When Sc$_2$GeSiO$_7$ in No. 8 is calculated with SevenNet-l3i5 (machine-learned potential) (remark: without LO-TO splitting), the highest optical phonon frequency at Γ is 1038 1/cm.
When unstrained Se (hexagonal selenium, P3121) is measured, the band gap is 1.8 eV (quoted experimental value). We ran DFT-HSE06 on Se in No. 152 (-2.25% (0001) biaxial strain) and found that its computed VBM–CBM gap is 0.87 eV.